compound, space group, system, method, remark, result, observed
BiScAl₂O₆, "P2₁/c, monoclinic", -, PBEsol, -, electron effective mass 0.65 m_e, -
Fe₆CoPt, "P4/mmm, tetragonal", biaxially strained by -0.5% in the (001) plane, PBEsol, -, volume 11.7 Å³/atom, -
TiSeS, "P3̄m1, trigonal", "+1.6% strain along [112̄0], no Poisson relaxation", LDA, -, density of states within about 0.2 eV of the Fermi level 0.264 states/eV per atom, -
BaPbZr₂O₆, "P4/mmm, tetragonal", external pressure of 9 GPa, SevenNet-0+D3(BJ) (machine-learned potential), -, volume 14.2 Å³/atom, -
GeI₄, "P4̄3m, cubic", cell parameters taken from SnI₄, r²SCAN+D3(BJ), without LO-TO splitting, highest zone-center phonon 246 cm-1, -
CuGaC, "F4̄3m, cubic", -, PBEsol, -, lattice constant a 5.105 Å; density 7.255 g/cm³; mean distance to the nearest neighbour 2.210 Å, -
Ti3NbCo8, R3m, +3% biaxial strain in the (11-20) plane, vdW-DF, -, density of states within about 0.4 eV of the Fermi level 1.522 states/eV per atom, -
FeSi-type RuSi, "P2₁3, cubic", +3% strain applied along the [111] axis, PBEsol, -, "energy relative to the unstrained cell 11.71 meV/atom; uniaxial stress, positive in tension 9.790 GPa", -
rhombohedral BiFeO3, R3c, -2% biaxial strain in the (10-10) plane, PBE, not the ground state, "density of states within about 0.2 eV of the Fermi level 0.632 states/eV per atom; spin polarisation near the Fermi level -52.92 %; largest spin moment on one atom 3.192 μB; energy relative to the unstrained cell 4.444 meV/atom; mean in-plane stress, positive in tension -2.408 GPa", "unstrained BiFeO3 (rhombohedrally distorted perovskite, R3c): ordered moment 4.11 μB (single crystal, for Fe)"
TiPdTe₂S₂, "P2/m, monoclinic", -, r²SCAN, -, density of states within about 0.2 eV of the Fermi level 0.405 states/eV per atom, -
HfLu, "P6̄m2, hexagonal", -, rSCAN, -, density of states within about 0.2 eV of the Fermi level 1.141 states/eV per atom; mean Fermi velocity 3.073 10⁵ m/s, -
Ti₂AlO₄, "Fd3̄m, cubic", external pressure of 12 GPa, PBE, -, density of states within about 0.4 eV of the Fermi level 0.460 states/eV per atom, -
zincblende Si₀.₅Ge₀.₅, -, -, PBEsol, -, lattice constant a 5.557 Å; density 3.899 g/cm³; mean distance to the nearest neighbour 2.406 Å, -
CsRbZrF₆, "P3̄m1, trigonal", +0.75% strain applied along the [11̄00] axis, PBEsol, -, electron effective mass 3.18 m_e, -
CsKHCl, "P4mm, tetragonal", +2.4% strain applied along the [001] axis, PBEsol, -, static dielectric constant 6.4, -
Zn4SSe2Te, Ama2, -, PBE, -, density 4.988 g/cm³; mean distance to the nearest neighbour 2.456 Å; lattice constant a 8.178 Å; lattice constant b 8.176 Å; lattice constant c 11.53 Å, -
cubic CsSnCl3, Pm-3m, -, MS2, -, elastic constant C44 5.80 GPa; Poisson's ratio (Hill average) 0.311; longitudinal speed of sound in a polycrystal 3.302 km/s; transverse speed of sound in a polycrystal 1.730 km/s; elastic Debye temperature 177.4 K, -
Co₂₂B₆Sb, "Fm3̄m, cubic", -, PBE, -, largest spin moment on one atom 1.950 μB, -
SnSSe, "P3m1, trigonal", biaxially strained by -1.2% in the (0001) plane, r²SCAN+D3(BJ), -, strain normal to the (0001) plane 0.935 %, -
ordered InP₀.₃₇₅As₀.₆₂₅, "Pm, monoclinic", "Pm configuration, 46% heteroatomic pairs", SevenNet-0 (machine-learned potential), -, lowest optical phonon at the zone centre (negative if imaginary) 45.68 cm⁻¹, -
InAlNSb, P-4m2, -, TPSS, -, volume 20.7 Å³/atom, -
NbAs, "I4₁md, tetragonal", +1.5% strain applied along the [100] axis, PET-OMat-S+D3(BJ) (machine-learned potential), -, volume 17.3 Å³/atom, unstrained NbAs (I41md): volume 17.39 Å³/atom (diffraction)
HfPtSn, F-43m, -, PBE, -, lowest optical phonon at the zone centre (negative if imaginary) 146.5 cm⁻¹, -
face-centered cubic Pd, -, -, revPBE, -, density of states within about 0.2 eV of the Fermi level 2.115 states/eV per atom; mean Fermi velocity 2.971 10⁵ m/s, -
CSi₉, "I4̄m2, tetragonal", -, LAK, doubtful: it includes the strain energy of another functional's geometry, formation energy 0.19 eV/atom, -
Sr₂Ca₂As₂O, "Cmm2, orthorhombic", -, PBEsol, -, volume 24.5 Å³/atom, -
MgSiAs₂, "R3̄m, rhombohedral", biaxially strained by +2% in the (0001) plane, rSCAN, -, volume 19.2 Å³/atom, -
ordered Ge₀.₅Si₀.₅C, "P6₃mc, hexagonal", -, PET-OMat-S+D3(BJ) (machine-learned potential), -, lowest optical phonon at the zone centre (negative if imaginary) 121.5 cm⁻¹, -
GdCoNi₈Si₂, "I4₁/amd, tetragonal", -, PBE+U, -, magnetic moment 0.51 μB/atom, -
Y₂GaN₃, "Cm, monoclinic", -, TPSS, -, hole mass (harmonic mean over directions) 0.431 m_e, -
ordered InP₀.₅As₀.₅, "R3m, rhombohedral", biaxially strained by +3% in the (0001) plane, PET-OMat-S (machine-learned potential), -, "energy relative to the unstrained cell 17.43 meV/atom; mean in-plane stress, positive in tension 3.119 GPa", -
TiSiO₄, "P2, monoclinic", -, MACE-MPA-0 (machine-learned potential), -, lowest optical phonon at the zone centre (negative if imaginary) -62.84 cm⁻¹, -